Simulation summary

Task: estimate the PBEsol result for trigonal BaSi2 (at 0.5 GPa).
Answer: elastic constant C13 36.31 GPa, elastic constant C33 81.65 GPa, elastic constant C44 55.45 GPa, Poisson's ratio (Hill average) 0.224, longitudinal speed of sound in a polycrystal 5.088 km/s and transverse speed of sound in a polycrystal 3.035 km/s
Experiment gives BaSi2 (Pnma) at ambient pressure a longitudinal speed of sound of 4.1 km/s (measured sound velocity).